Simulation summary

NbWS₂Te₂ (space group No. 156), +2.4% [11̄00] uniaxial strain by PBE+D3(BJ) -> V/N 21.6 Å3/atom
Cu₂Mn₂AsPb (space group No. 99) by DFT (PBEsol) -> V/N 15.9 Å3/atom
ordered In₀.₅Sc₀.₅N (space group No. 8) by DFT (PBEsol) -> lowest ω_opt(Γ) (< 0 if imaginary) 97.13 cm^-1, average electronic part of the relative permittivity 6.840
costibite CoSbS (space group Pmn21), -3% biaxial strain in the (100) plane by DFT (PBEsol) -> longest Sb bond length in the first coordination shell 2.511 Å, out-of-plane strain ε⊥ for the (100) orientation 2.332 %
marcasite-type RuSb2 (space group Pnnm), -2% biaxial strain in the (001) plane by TPSS -> V/N 20.8 Å3/atom [experiment: unstrained RuSb2 (Pnnm): volume 21.05 Å³/atom (diffraction)]
Hf4SSe6Te (space group P3m1), -3% uniaxial strain along [1-100] by PBE+D3(BJ) -> V/N 23.9 Å3/atom
TaW2Mo2C5 (space group P3m1), P3m1 order with 7% unlike pairs by PET-MAD-S 1.6 (machine-learned potential) -> C44 173.7 GPa, highest Γ-point phonon frequency of the simulation cell 832.3 cm^-1, energy difference ΔE with respect to the P3m1 arrangement having 20% dissimilar-atom pairs -1.009 meV atom⁻¹
CuGaCr2Se6 (space group R3), +1% uniaxial strain along [0001], other dimensions held by DFT (LDA) -> near-Fermi-level density of states (DOS, window half-width ≈ 0.2 eV) 0.345 states/eV per atom, electron spin polarization in an energy window around EF 50.07 %, maximum local spin moment 2.307 Bohr magnetons
NaInW2O8 (space group P2) by vdW-DF (remark: doubtful: it includes the strain energy of another functional's geometry) -> energy difference ΔE with respect to the P2/c arrangement having 0% dissimilar-atom pairs 10.28 meV atom⁻¹
Ni3MoF12 (space group I4/mmm) by PBE+U -> maximum local spin moment 1.850 Bohr magnetons
W₃ZrS₃Se₅ (space group No. 156) by GFN1-xTB (tight binding) -> lowest ω_opt(Γ) (< 0 if imaginary) 13.95 cm^-1
ordered Sn₀.₁₂₅Si₀.₈₇₅C (space group No. 8), at 9 GPa by DFT (PBEsol) -> theoretical minimum direct band gap 1.509 eV
FeCo5Pt6 (space group Cmmm), +1.5% biaxial strain in the (001) plane by DFT (PBE) -> V/N 13.9 Å3/atom
matlockite-type YOCl, +1.5% biaxial strain parallel to (001) by DFT (PBEsol) -> V/N 16.5 Å3/atom [experiment: unstrained YOCl (P4/nmm): volume 16.75 Å³/atom (diffraction)]
Ba₂HfPbO₆ (space group No. 123) by DFT (r2SCAN) (remark: doubtful: it includes the strain energy of another functional's geometry) -> ΔEf -2.83 eV atom⁻¹
Ru₁₁Mo (space group No. 25), +2% [100] uniaxial strain by DFT (PBE) -> V/N 14.1 Å3/atom
Bi₂InSbSe₆ (space group No. 160) by DFT (LDA) -> V/N 26.6 Å3/atom
Ga₂AlN₃ (space group No. 156), P3m1-type order, 17% pairs of dissimilar atoms by PET-OMAD-S (machine-learned potential) -> V/N 11.1 Å3/atom
MnGe₃S₂Se₂ (space group No. 44) by DFT (PBE) -> density ρ 4.943 g/cc, average nearest-neighbor distance 2.616 Å, unit cell dimension a 5.488 Å, unit cell dimension b 5.522 Å, length of lattice vector c 10.97 Å, mean distance between the manganese site and the 5 closest atoms 2.708 Å
W₃NbS₄Te₄ (space group No. 6) by r²SCAN+D3(BJ) -> mean distance between the niobium site and the 8 closest atoms 2.696 Å
Ti₂HfCN₂ (space group No. 156) by DFT (PBEsol) -> lowest ω_opt(Γ) (< 0 if imaginary) 146.6 cm^-1
low cristobalite (SiO₂) by WC -> ΔE relative to C2221 -9.60 meV atom⁻¹
CeGa₂Al₂ (space group No. 139) by SevenNet-0 (machine-learned potential) -> V/N 19.8 Å3/atom
ordered W₀.₂₅Mo₀.₇₅N (space group No. 42) by DFT (PBEsol) -> near-Fermi-level density of states (DOS, window half-width ≈ 0.4 eV) 0.533 states/eV per atom
Y2AuO4 (space group I4/mmm) by DFT (r2SCAN) (remark: doubtful) -> near-Fermi-level density of states (DOS, window half-width ≈ 0.2 eV) 0.056 states/eV per atom
Mg₂TiSiO₆ (space group No. 146) by hybrid DFT (HSE06) -> theoretical minimum direct band gap 5.175 eV
2H-WSSe, +1% biaxial strain parallel to (0001) by rev-vdW-DF2 (remark: without LO-TO splitting) -> maximum zone-center phonon frequency (no LO-TO splitting) 405 cm^-1 [experiment: WSSe (Janus 2H-type monolayer, P3m1): highest zone-centre phonon 420 cm⁻¹ (monolayer, 298 K, Raman)]
PdSi (space group No. 59) by DFT (PBEsol) -> near-Fermi-level density of states (DOS, window half-width ≈ 0.4 eV) 0.216 states/eV per atom
Al₃P₂As (space group No. 156), -1.6% biaxial strain parallel to (0001) by PW91 -> V/N 21.2 Å3/atom
MoP (space group P-6m2), +2.4% biaxial strain in the (0001) plane by rSCAN -> near-Fermi-level density of states (DOS, window half-width ≈ 0.2 eV) 0.453 states/eV per atom, mean Fermi velocity ⟨vF⟩ 5.504 10⁵ m/s, E(ε) − E(0) 19.56 meV atom⁻¹, average in-plane stress (tensile positive) 8.683 GPa
ordered Ga₀.₈Al₀.₂P₀.₄As₀.₆ (space group No. 119) by GFN1-xTB (tight binding) -> C44 42.07 GPa
In₆GaP₂As₅ (space group No. 160) by PET-MAD-S 1.6 (machine-learned potential) -> ΔEf -0.37 eV atom⁻¹